{"formula": "galena (PbS)", "sg": "Fm-3m", "xc": "PET-OMAD-S (machine-learned potential)", "average volume per atom [Å^3/atom]": 25.7, "measured": "volume 25.86 Å³/atom (120 K, diffraction)"}